Ca2 N1 (R-3m, #166) | BEEF-vdW | effective isotropic shear modulus μ 15.1 GPa | orientation-averaged Young's modulus 39.6 GPa | polycrystalline Poisson's ratio ν 0.309 | c11 99.1 GPa | c12 27.7 GPa | c13 5.7 GPa
rock-salt PbTe, at the r2SCAN+rVV10 geometry | G₀W₀@r²SCAN | theoretical electronic band gap 1.24 eV [experiment: band gap 0.31 eV (rock salt, 300 K)]
Ta4AlC3 MAX phase | MS2 | average volume per atom 12.6 Å3/atom [experiment: volume 12.64 Å³/atom (293 K, diffraction)]
Mo4 O15 Y2 (P21/c, #14) | revPBE+D3 (remark: D3 may have made this false) | a-axis length 6.864 Å | lattice constant b 9.615 Å | c lattice constant 10.510 Å | unit-cell angle β 105.52 deg [experiment: a = 6.811, b = 9.583, c = 10.512 Å (monoclinic, single crystal, 293 K, single-crystal X-ray diffraction, on the paper's own axes)]
Ba4 Ga5 Li1 Se12 (P-421c, #114), at the r2SCAN+rVV10 geometry | r²SCAN0 | theoretical minimum vertical gap between the valence and conduction bands 3.92 eV
As1 Nb2 Rb3 Se11 (Cc, #9) | LAK | formation energy from the elements -0.85 eV per atom
L12 HfRh3 | r²SCAN+rVV10 | magnetic moment per atom 0.00 μB per atom
Ag1 La1 Sb2 (P4/nmm, #129) | r²SCANh | a-axis length 4.389 Å | c lattice constant 11.112 Å [experiment: a = 4.39, c = 10.84 Å (tetragonal high-temperature phase)]
Ba3ThSe7 (Imm2) | HSEsol | average volume per atom 30.8 Å3/atom
triclinic CuWO4 | HSE06+D3 | theoretical electronic band gap 3.49 eV [experiment: band gap 2.3 eV]
cubic GeTe | HSEsol | formation energy from the elements -0.05 eV per atom [experiment: GeTe (R3m): formation enthalpy -33.5 kJ/mol]
Co1 F2 (P42/mnm, #136) | r²SCAN0 | c33 220 GPa | c44 42.0 GPa | c66 96.5 GPa
cohenite (Fe3C) | HSE06+D3 | Fe spin magnetic moment ms 2.84 μB
Cl1 Na1 | PBE+D3 | ω_max(Γ) with LO-TO splitting 263 cm^-1 | ωLO(q → 0) 263 cm^-1 [experiment: zone-centre LO phonon 33 meV]
inverse spinel MgFe2O4 (Imma, #74) | HSEsol | formation energy from the elements -2.13 eV per atom [experiment: MgFe2O4 (magnesioferrite, Fd-3m): formation enthalpy -1440 kJ/mol, or -2.1323 eV/atom (298 K)]
Pb7Bi4Se13 (C2/m) | HSE06, corrected for spin-orbit coupling | formation energy from the elements -0.40 eV per atom